First-principles data

1. (11-20)-oriented delafossite CuInO2 surface, 6.7 Å thick film: HSE06+D3(BJ) ionization potential (IP) 5.4 eV
2. WS2, neutral tungsten vacancy in a sheet, supercell of 36 atoms: DFT (PBEsol) ionization potential (IP) 5.6 eV
3. (100)-oriented HgZn2SeTe2 surface [Imm2, no. 44], 6.4 Å thick film: HSE06@PBE ionization potential (IP) 5.7 eV
4. (010)-oriented InSc2N3 surface [Immm, no. 71], 9.1 Å thick film: DFT-LDA ionization potential (IP) 4.4 eV
5. SnPb3O4 [I4mm], sheet, 2 layers: rev-vdW-DF2 (remark: doubtful) ionization potential (IP) 5.0 eV
6. wurtzite CdS [P63mc], (11-20) surface, 10.3 Å film: PBE+D3(BJ) ionization potential (IP) 6.0 eV [measured: CdS (P63mc): ionisation energy 7.21 eV]
7. (11-20)-oriented AuAsTe2 surface [P3m1, no. 156], 4.7 Å thick film: DFT (PBE) ionization potential (IP) 4.5 eV
8. (110)-oriented zincblende ZnS surface, 9.6 Å thick film: PBEsol+D3 ionization potential (IP) 6.1 eV [measured: ionisation energy 7.5 eV ((110) face, photoemission)]
9. orthorhombic tridymite (SiO2) [C222_1, no. 20], (110) face, 13.2 Å thick film: hybrid DFT (HSE06) ionization potential (IP) 7.6 eV [measured: SiO2 (amorphous): ionisation energy 9.4 eV]
10. (010)-oriented Sc3Al2N5 surface [Immm, no. 71], 8.9 Å thick film: DFT-LDA ionization potential (IP) 4.3 eV
11. 1T-PtS2, sheet, 1L: DFT (PBE) ionization potential (IP) 6.3 eV
12. (100)-oriented orthorhombic ZnGeN2 surface, 13.6 Å thick film: HSE06@PBE ionization potential (IP) 6.5 eV
13. zinc-blende GaAs [F-43m], (110) surface, 4.0 Å film: HSE06@PBE ionization potential (IP) 5.6 eV [measured: ionisation energy 5.5 eV (zinc blende, single crystal, (110) face, cleaved in UHV)]
14. (110)-oriented chalcopyrite ZnSnAs2 surface [I-42d, no. 122], 6.2 Å thick film: SCAN ionization potential (IP) 5.1 eV
15. InSb, (110) film, thickness ~9 Å, As replacing the outermost Sb atoms: DFT (PBE) ionization potential (IP) 4.7 eV
16. (10-10)-oriented wurtzite SiGe surface [P6_3mc, no. 186], H-capped slab of thickness 13.5 Å: DFT (PBEsol) ionization potential (IP) 4.3 eV
17. WMoSe4 [Pmmn, no. 59], sheet, 2L: r2SCAN+D3(BJ) ionization potential (IP) 5.3 eV
18. 1T-SnSe2, sheet, 2L: optB88-vdW ionization potential (IP) 6.2 eV
19. (100)-oriented monoclinic Ga2O3 surface, 11.8 Å thick film: DFT-LDA ionization potential (IP) 7.3 eV
20. ZrSnS4 [P2/m, no. 10], sheet, 1L: DFT-LDA ionization potential (IP) 6.7 eV
21. Sb2S3 [C2/m, no. 12], sheet, 1L: HSE03 ionization potential (IP) 6.4 eV
22. yellow TlI, sheet, 1L: r2SCAN+rVV10 ionization potential (IP) 5.4 eV [measured: TlI (Cmcm): ionisation energy 5.6 eV (photoelectric emission)]
23. (0001)-oriented quartz-type GeO2 surface, 7.7 Å thick film: DFT (PBE) ionization potential (IP) 8.2 eV
24. (100)-oriented HfGeO4 surface [Cmmm, no. 65], 16.5 Å thick film: DFT (r2SCAN) ionization potential (IP) 8.1 eV
25. (100)-oriented Ga2AlSb3 surface [Imm2, no. 44], 4.3 Å thick film: DFT (PBEsol) ionization potential (IP) 4.9 eV
26. Bi2Te2Se [R-3m, no. 166], sheet, 2L: r2SCAN+D3(BJ) ionization potential (IP) 5.2 eV
27. (110)-oriented Si surface, H-capped slab of thickness 7.7 Å: revTPSS ionization potential (IP) 4.8 eV
28. BiSbSeS2, sheet: DFT (PBE) ionization potential (IP) 5.8 eV
29. SnO, sheet: DFT-LDA ionization potential (IP) 5.8 eV
30. (11-20)-oriented B2NP surface [R3m, no. 160], 10.2 Å thick film: MS2 ionization potential (IP) 5.0 eV
31. (010)-oriented ZnBi surface [Pbca, no. 61], 4.1 Å thick film: WC ionization potential (IP) 4.2 eV
32. GaSe, sheet: DFT (PBEsol) ionization potential (IP) 5.5 eV